PBE0 predicts that MnB4 (space group #14) has an elastic constant C33 of 567 GPa, an elastic constant C44 of 266 GPa and an elastic constant C66 of 274 GPa.
As measured, LiBr (Fm-3m) has a = 5.49 Å (298 K). AM05 gives NaCl-type LiBr a lattice constant a of 5.473 Å.
PBE0 gives LiV3O8 (space group #11) (remark: without LO-TO splitting) a highest zone-center phonon of 1117 cm⁻¹.
PET-OMat (a learned potential that was trained on PBE), at its own relaxed structure and not DFT's gives L21-Ni2TiAl a volume of 12.7 Å³ per atom.
Measurements on PbWO4 (I41/a) find a band gap of 3.9 eV (scheelite). r2SCAN0 predicts that stolzite (PbWO4) (r2SCAN-optimized structure) has a calculated least direct gap of 5.53 eV.
HSE06+D3 predicts that spinel ZnGa2O4 has a highest phonon at Γ with LO-TO splitting of 735 cm⁻¹.
vdW-DF-cx predicts that A15 Ti3Ir has a magnetic moment of 0.00 μB per atom.
Measurements on NdB6 (Pm-3m) find a formation enthalpy of -327 kJ/mol (at 298 K). r2SCANh predicts that NdB6 (space group Pm-3m) has a formation energy of -0.55 eV per atom.
In experiments on Ba2GdInTe5 (Cmc21), the volume is 35.32 Å³/atom (153 K, diffraction). r2SCANh predicts that Ba2GdInTe5 (space group #36) has a volume of 37.4 Å³ per atom.
Experimentally, RbPb2Br5 (I4/mcm) has a volume of 32.05 Å³/atom (diffraction). PBEsol gives RbPb2Br5 (space group I4/mcm) a volume of 31.8 Å³ per atom.
As measured, HgCl (I4/mmm) has a volume of 27.35 Å³/atom (diffraction). PET-MAD (a learned potential that was trained on r2SCAN), at its own relaxed structure and not DFT's gives calomel (HgCl) a volume of 28.3 Å³ per atom.
LDA predicts that BaZnP2O7 (space group P-1) (remark: of the electrons alone, at long wavelengths) has a refractive index of 1.76 and a birefringence of 0.0509.
In experiments on AlSb (F-43m), the highest zone-centre phonon is 319 cm⁻¹ (infrared reststrahlen reflectivity). OFR2 predicts that AlSb (space group #216) (remark: without LO-TO splitting) has a highest zone-center phonon of 316 cm⁻¹.
r2SCAN with independent particles and HSE06's gap gives Ba3Sr2Ti5O15 (space group #12) (r2SCAN-optimized structure) an electronic permittivity of 5.18.
r2SCANh gives beta-FeB (space group Pnma) an elastic constant C33 of 376 GPa, an elastic constant C44 of 167 GPa and an elastic constant C66 of 193 GPa.
optB88-vdW predicts that fcc Ca (space group #225) has a magnetic moment of 0.00 μB per atom.
As measured, Bi2S3 (Pnma) has a bulk modulus of 36.6 GPa (pressure-volume equation of state). r2SCAN+D4, under hydrostatic pressure predicts that bismuthinite (Bi2S3) has a bulk modulus of 31 GPa.
In experiments on GdPt2 (Fd-3m), the volume is 18.54 Å³/atom (diffraction). MACE-MPA-0 (a learned potential that was trained on PBE), at its own relaxed structure and not DFT's predicts that GdPt2 (space group Fd-3m) has a volume of 19.2 Å³ per atom.
In experiments on La2O2Te (I4/mmm), the volume is 22.13 Å³/atom (diffraction). MS2 predicts that La2O2Te (space group #139) has a volume of 22.0 Å³ per atom.
When YH2 (Fm-3m) is measured, the formation enthalpy is -54 kcal/mol (298.15 K). vdW-DF2 gives δ-YH2 (space group #225) a formation energy of -0.74 eV per atom.
As measured, ZnS (F-43m) has a static permittivity of 8.9 (300 K, oscillator fit to infrared reflectivity). r2SCAN+D3 gives 2H-ZnS a static dielectric constant of 8.2.
Experiment gives BiVO2(SeO3)2 (P21/c) a volume of 13.71 Å³/atom (293 K, diffraction). optB88-vdW gives BiVO2(SeO3)2 (space group #14) a volume of 13.9 Å³ per atom.
HSE06+D3 gives BaSn5 (space group #191) a volume of 27.7 Å³ per atom.
r2SCAN gives CrOCl (space group Pmmn) an elastic constant C33 of 15.3 GPa and an elastic constant C44 of 1.1 GPa.
Experiment gives La3LuSe6 (Pnnm) a band gap of 1.26 eV (powder, diffuse reflectance). G0W0 from r2SCAN gives La3LuSe6 (space group #58) (structure from r2SCAN with the rVV10 vdW correction) a calculated band gap of 1.39 eV.
In experiments on GeTe (R3m), the optical gap is 0.5 eV. r2SCAN0 gives rhombohedral GeTe a calculated band gap of 1.28 eV.
Experimentally, CaWO4 (I41/a) has a C33 of 128 GPa (single crystal, 293 K), a C44 of 35.2 GPa (1.5 K, ultrasound velocities) and a C66 of 45.073 GPa (single crystal). vdW-DF-cx gives scheelite-type CaWO4 an elastic constant C33 of 129 GPa, an elastic constant C44 of 31.5 GPa and an elastic constant C66 of 36.5 GPa.
Measurements on YIr2 (Fd-3m) find a formation enthalpy of -178.2 kJ/mol (powder, direct synthesis calorimetry at 1473 K). r2SCAN+rVV10 gives C15 YIr2 (space group #227) a formation energy of -0.85 eV per atom.
In experiments on Sr2CuO2Br2 (I4/mmm), the volume is 19.50 Å³/atom (diffraction). r2SCANh gives Sr2CuO2Br2 (space group #139) a volume of 20.2 Å³ per atom.
OFR2 predicts that C49 ZrSi2 has a bulk modulus of 135 GPa.
In experiments on CdSc2S4 (Fd-3m), the optical gap is 2.3 eV (spinel, optical absorption). r2SCAN0 predicts that CdSc2S4 thiospinel has a calculated least direct gap of 2.93 eV.
revPBE+D3 gives BaTm2ZnO5 (space group #62) (remark: 4f levels left out) a calculated band gap of 3.19 eV.